DFT results

Experimentally, ZrO2 (phase not stated) has an electron affinity of 2.07 eV.
Q: What does PBE give for ferroelectric orthorhombic zirconia(100) surface (10.5 Å film) (remark: doubtful: the cells may differ in a second way, such as a distortion that only some of them made, so their differences needn't come from the stated change)?
A: The EA is 3.70 eV.

As measured, HfTiO4 (orthorhombic, Pbcn) has an optical gap of 3.42 eV (film, annealed, indirect allowed transition, XPS Hf:Ti 0.38:0.62, optical absorption).
Q: What does rSCAN give for monoclinic HfTiO<sub>4</sub> (hafnium titanate) (C2/m)?
A: The calculated E<sub>g</sub> is 3.13 eV.

Task: estimate the rev-vdW-DF2 result for the neutral Se<sub>i</sub> defect in monoclinic HfZrSe<sub>2</sub>Te<sub>2</sub> (Pm) (24-atom cell, from the pure elements) (remark: doubtful: it includes the strain energy of another functional's geometry).
Answer: ΔE<sub>f</sub> 2.46 eV

Task: estimate the PBE result for the neutral Cd<sub>Pt</sub> defect in rhombohedral CdPtF<sub>6</sub> (R-3) (32-atom cell) (remark: doubtful).
Answer: total spin magnetic moment of the cell 0.003 μB and max. atomic spin moment m<sub>s</sub> 0.000 μB

In the lab, PtO2 (P-3m1) shows a band gap of 1.3 eV (film, optical).
Task: estimate the rev-vdW-DF2 result for alpha-platinum dioxide (P-3m1).
Answer: calculated E<sub>g</sub> 1.23 eV

Q: What does PBE give for rhombohedral CdZnTe<sub>2</sub> (R3m)?
A: The volume per atom is 32.5 Å³/atom.

Q: What does PBE give for trigonal Cd<sub>2</sub>SSe(11-20) surface (P3m1) (4.3 Å film)?
A: The ionization energy is 6.03 eV.

Task: estimate the PBE+D3(BJ) result for monoclinic WMoS<sub>2</sub>Se<sub>2</sub> (Pm).
Answer: mean interlayer d-spacing 6.223 Å